Simulation summary

Formula & Symmetry & System & Functional & Remark & Result & measured \\
\hline
YbB6 & Pm-3m & - & r²SCAN+SOC & The undoped crystal's own electrons and holes change the coefficient by 10 μV/K or more up to 10²¹ per cm³ at 300 K, up to 10²¹ at 600 K and up to 10²¹ at 900 K, and the second set's often at heavier doping and lower temperature too. Those values, of which some even have their sign reversed, hang on the gap, and on giving electrons and holes the same relaxation time. r2SCAN usually makes a gap too narrow; The holes are so heavy that they may hop rather than move in bands, which the calculation assumes & undoped conductivity over relaxation time (300 K) 28 ×10¹⁸ per Ω m s; undoped conductivity over relaxation time (600 K) 73 ×10¹⁸ per Ω m s; undoped conductivity over relaxation time (900 K) 120 ×10¹⁸ per Ω m s & - \\
YBi$_2$O$_4$Br & P4/mmm & free carriers (electrons) & r²SCAN+SOC & - & highest power factor over relaxation time (300 K) 2.4 ×10¹⁰ W/(m K² s); highest power factor over relaxation time (600 K) 6.5 ×10¹⁰ W/(m K² s); highest power factor over relaxation time (900 K) 11 ×10¹⁰ W/(m K² s) & - \\
ZnAl2Se3S & P1 & at 600 K & DFT-r2SCAN & - & frequency below which heat is carried in 100 nm grains (50%) 52 cm-1; frequency below which heat is carried in 100 nm grains (90%) 99 cm-1 & - \\
Y4Te3Se4 & C2/m & holes & HSE06+SOC & - & Seebeck coefficient at 300 K (doping 1e+18 per cm³) 582 μV/K; Seebeck coefficient at 300 K (doping 1e+19 per cm³) 386 μV/K; Seebeck coefficient at 300 K (doping 1e+20 per cm³) 207 μV/K; Seebeck coefficient at 300 K (doping 1e+21 per cm³) 79 μV/K & - \\
β-CdC$_2$O$_4$ & - & - & DFT-r2SCAN & - & electron Frohlich coupling 8.45; mean longitudinal polar phonon 38 meV & - \\
ScGe$_2$ & Cmcm & - & DFT-r2SCAN & - & percent change of axes for 1 percent of volume (a) 0.25; percent change of axes for 1 percent of volume (b) 0.53; percent change of axes for 1 percent of volume (c) 0.22 & - \\
Co2SiO4 & Fd-3m & - & r²SCAN+U & - & formation energy -2.05 eV per atom & Co2SiO4 (Pnma): formation enthalpy -353 kcal/mol, or -2.19 eV/atom (single crystal, 298 K) \\
EuNi2As2 & I4/mmm & - & DFT-r2SCAN & - & highest phonon frequency 239 cm-1; mean phonon frequency 146 cm-1; Debye temperature of the mean phonon frequency 280 K; widest phonon gap 0 cm-1; zero point energy 27.2 meV/atom; isochoric specific heat at 298 K 0.283 J/(g K) & - \\
YHSe & P$\bar{6}$m2 & p-type conduction & r²SCAN+SOC & - & highest power factor over relaxation time (300 K) 2.9 ×10¹⁰ W/(m K² s); highest power factor over relaxation time (600 K) 7.7 ×10¹⁰ W/(m K² s); highest power factor over relaxation time (900 K) 16 ×10¹⁰ W/(m K² s) & - \\
ordered CdSe$_{0.5}$S$_{0.5}$ & P$\bar{4}$m2 & free carriers (electrons) & r²SCAN+SOC & - & Seebeck coefficient at 600 K (doping 1e+18 per cm³) -324 μV/K; Seebeck coefficient at 600 K (doping 1e+19 per cm³) -147 μV/K; Seebeck coefficient at 600 K (doping 1e+20 per cm³) -47 μV/K & - \\
COS & R3m & - & DFT-r2SCAN & - & refractive indices for light polarised (across c) 1.459; refractive indices for light polarised (along c) 1.825 & COS (R3m): refractive index 1.574 (film, at 670 nm, 50 K, two-angle laser interferometry) \\
Sr$_2$MnO$_3$F & P4/nmm & at 300 K & r²SCAN+U & - & median free path (heat carriers) 7.7 nm; median speed (heat carriers) 3.2 km/s; median lifetime (heat carriers) 2.8 ps & - \\
zircon-type LuAsO$_4$ & - & - & DFT-r2SCAN & without LO-TO splitting & highest zone-center phonon 895 cm⁻¹ & highest zone-centre phonon 905 cm⁻¹ (polarised Raman) \\
BaCuScTe$_2$Se & Cmcm & at 300 K & r²SCAN+rVV10 & - & frequency below which heat is carried in 100 nm grains (50%) 49 cm-1; frequency below which heat is carried in 100 nm grains (90%) 130 cm-1 & - \\
RuOCl2 & Immm & - & r²SCAN+rVV10 & - & magnetic moment 0.00 μB per atom & - \\
BaPtTeO$_6$ & P312 & - & DFT-r2SCAN & - & isochoric specific heat at 298 K 0.301 J/(g K) & - \\